Compound, Symmetry, System, experiment, Theory, Remark, Result
Cs3PaSe4, "Pnma, no. 62", ISPIN = 1, -, r2SCAN+rVV10, -, ΔH_f -1.44 eV atom⁻¹
Zn(OH)2, "Aea2, no. 41", -, Zn(OH)2 (P212121): volume 10.69 Å³/atom (diffraction), r2SCAN+rVV10, -, average volume per atom 9.0 Å³/atom
La2(SO4)3, "C222, no. 21", -, -, PET-MAD, -, temperature derivative of pressure at constant volume and 300 K from a machine-learned interatomic potential 0.33 MPa/K
PdReCl6, "R-3, no. 148", -, -, r2SCAN+rVV10, -, density 4.92 g/cm³; cohesive energy E_c 3.36 eV atom⁻¹
Na2Nb4O11, "R-3c, no. 167", -, "Na2Nb4O11 (C2/c): band gap 3.6 eV (powder), density 4.82 g/cm³ (X-ray density)", hybrid DFT (HSE06), -, calculated minimum direct energy gap 4.41 eV; density 4.87 g/cm³; energy above the convex hull of competing phases 11 meV atom⁻¹
Ba4ZrTi3O12, "R3m, no. 160", -, -, r2SCANh, -, magnetic moment 0.00 μB per atom
CaMgAl, "Imma, no. 74", ISPIN = 1, -, DFT (r2SCAN), -, density 2.08 g/cm³; cohesive energy E_c 2.67 eV atom⁻¹; total DOS at the Fermi energy 0.549 per eV per atom
YF3, P-3m1, -, YF3 (Pnma): density 5.069 g/cm³, hybrid DFT (HSE06), -, calculated minimum direct energy gap 10.01 eV; density 4.13 g/cm³; energy above the convex hull of competing phases 30 meV atom⁻¹
Na3AuO2, "Fmmm, no. 69", -, -, DFT (r2SCAN), -, ΔH_f -1.16 eV atom⁻¹
Heusler Pd2MnGe, "Fm-3m, no. 225", -, -, DFT (r2SCAN), -, average volume per atom 14.8 Å³/atom
AgAlSi2P4, "I-42m, no. 121", -, -, HSEsol, -, average volume per atom 19.2 Å³/atom
KMnO2, "Pmmn, no. 59", -, -, hybrid DFT (HSE06), -, calculated bandgap 4.06 eV
TmBiPo3, "R3m, no. 160", -, -, optB86b-vdW, 4f levels left out, "E_exf 27.7 meV/Å²; IP of the freestanding monolayer 4.97 eV; calculated monolayer E_g,dir − E_g 0.00 eV; calculated bulk-to-monolayer band-gap widening 0.19 eV; work function difference ΔΦ between the two faces of a free-standing layer 1.08 eV"
K3TaSe4, "I-43m, no. 217", -, -, r2SCAN+rVV10, -, average volume per atom 31.3 Å³/atom
CaPtBe, "P63/mmc, no. 194", ISPIN = 1, -, DFT (r2SCAN), -, bulk modulus 81 GPa
CuNi4O8, "Cm, no. 8", -, -, r2SCAN+U, -, density 5.72 g/cm³